Calculated properties

Cd₂FSb₅Sr₅ [No. 63] / r²SCAN+rVV10 / volume per atom: 29.9 Å^3/atom; vs observed: volume 29.84 Å³/atom (120 K, diffraction)
Al₄Ca₂Pt₃Rh [No. 115] / r2SCAN / volume per atom: 18.4 Å^3/atom
AgPd₆Se₈ [No. 148] / r2SCAN / volume per atom: 20.9 Å^3/atom
InSc₃ [No. 59] / r2SCAN / volume per atom: 23.2 Å^3/atom; vs observed: InSc3 (P63/mmc): volume 23.13 Å³/atom (diffraction)
Br₅ClLi₆ [No. 12] / r2SCAN / volume per atom: 19.9 Å^3/atom
AgPd₂Y₃ [No. 65] / r2SCAN / volume per atom: 22.2 Å^3/atom
CoSi₂Zr₃ [No. 62] / r2SCAN / volume per atom: 17.8 Å^3/atom
Au₅Ca₂Pd₅ [No. 47] / r2SCAN / volume per atom: 19.2 Å^3/atom
Th6Mn23-type Fe₂₃Lu₆ / r2SCAN / volume per atom: 14.7 Å^3/atom
Te₂Ti [No. 186] / r²SCAN+rVV10 / volume per atom: 27.8 Å^3/atom; vs observed: Te2Ti (P-3m1): volume 26.76 Å³/atom (diffraction)
KLi₂RbTe₂ [No. 99] / r²SCAN+rVV10 / volume per atom: 30.7 Å^3/atom
CuSe₈Ta₄ [No. 194] / r2SCAN / volume per atom: 20.8 Å^3/atom
Yb3Rh3Ga8 [Immm] / r2SCAN / volume per atom: 17.8 Å^3/atom
Mo₂Nb₃Ti₂ [No. 12] / r2SCAN / volume per atom: 16.9 Å^3/atom
Cl₈CrGe₂Tl [No. 147] / r²SCAN+U+rVV10 / volume per atom: 24.9 Å^3/atom
YCmSe₃ [No. 63] / r²SCAN+rVV10 / volume per atom: 26.2 Å^3/atom
CuF₂ [No. 65] / r²SCAN+U / volume per atom: 11.8 Å^3/atom; vs observed: CuF2 (P21/c): volume 11.57 Å³/atom (diffraction)
Cs3Rb2KAs2 [P3m1] / r²SCAN+rVV10 / volume per atom: 43.5 Å^3/atom
AgCu₄Pd₃ [No. 139] / r2SCAN / volume per atom: 13.5 Å^3/atom
La3Rh2Sn4 [C2/m] / r2SCAN / volume per atom: 26.2 Å^3/atom
CmCoH₆ [No. 166] / r2SCAN / volume per atom: 7.7 Å^3/atom
Co5Rh [C2/m] / r2SCAN / volume per atom: 11.6 Å^3/atom
As₂BaIrPd [No. 119] / r2SCAN / volume per atom: 22.1 Å^3/atom
Na₂S₄SbSc [No. 74] / r2SCAN / volume per atom: 21.3 Å^3/atom